compound & symmetry & theory & remark & calculated bandgap [eV] & experimental value \\
\hline
In$_3$GaP$_4$ & I$\bar{4}$2m & DFT-HSE06 & - & 1.67 & In0.75Ga0.25P (P63mc): band gap 1.6 eV (nanostructure, 10 K, photoluminescence assigned to band-to-band emission) \\
Fe$_3$Ir$_{13}$ & Im$\bar{3}$m & DFT-r2SCAN & - & 0.00 & - \\
La(HCO$_2$)$_3$ & R3m & DD-r2SCANH with spin-orbit coupling & - & 8.05 & - \\
Ca$_4$Sb$_2$Te & I$\bar{4}$2d & DFT-HSE06 & - & 1.87 & - \\
BiAl(BO3)2 & C2 & HSEsol & - & 5.61 & - \\
PbIn$_2$S$_4$ & C2/m & DFT-HSE06 & - & 1.46 & - \\
CdZnTe$_2$ & I$\bar{4}$2d & G0W0 with spin-orbit coupling & - & 1.83 & - \\
RuBe$_3$ & I4/mmm & DFT-r2SCAN & - & 0.00 & - \\
Ru2MoAl & Fm-3m & DFT-r2SCAN & - & 0.00 & - \\
Zn$_3$(AsO$_4$)$_2$ & P2$_1$/c & an optimally tuned hybrid with spin-orbit coupling & - & 5.70 & - \\
Sm$_2$As$_4$O$_9$ & P$\bar{1}$ & GW (G₀W₀@r2SCAN) & 4f levels left out & 5.48 & - \\
Ti$_2$SnO$_6$ & P$\bar{3}$1m & HSE06 with spin-orbit coupling & - & 3.47 & - \\
BiV3O9 & C2221 & DD-r2SCANH with spin-orbit coupling & - & 4.59 & - \\
SrZrSe$_3$ & Pnma & r2SCAN+rVV10 & - & 0.39 & - \\
TbIrIn & P$\bar{6}$2m & DFT-r2SCAN & 4f levels left out & 0.00 & - \\
MgAl$_2$GeN$_4$ & I$\bar{4}$2m & DFT-HSE06 & - & 4.74 & - \\
CaGa$_2$O$_4$ & Pna2$_1$ & DFT-HSE06 & - & 4.86 & - \\
Mg$_{16}$Cr$_7$N$_{24}$Se & Pm & DFT-HSE06 & - & 0.67 & - \\
BiSb$_3$Te$_3$S$_3$ & Cm & DFT-HSE06 & - & 0.55 & - \\
C40 NbSi$_2$ & - & DFT-PBEsol & - & 0.00 & band gap 0 eV (a metal, no gap) \\
HfTi$_6$Sn$_4$ & P6$_3$/mmc & DFT-r2SCAN & - & 0.00 & - \\
Zr$_3$CuS & Cmcm & DFT-r2SCAN & - & 0.00 & - \\
Ba$_5$In$_4$Te$_4$S$_7$ & Imm2 & DFT-HSE06 & - & 2.04 & band gap 2.13 eV (optical absorption edge) \\
Sr3Ga2O6 & I4/mmm & DFT-HSE06 & - & 2.85 & - \\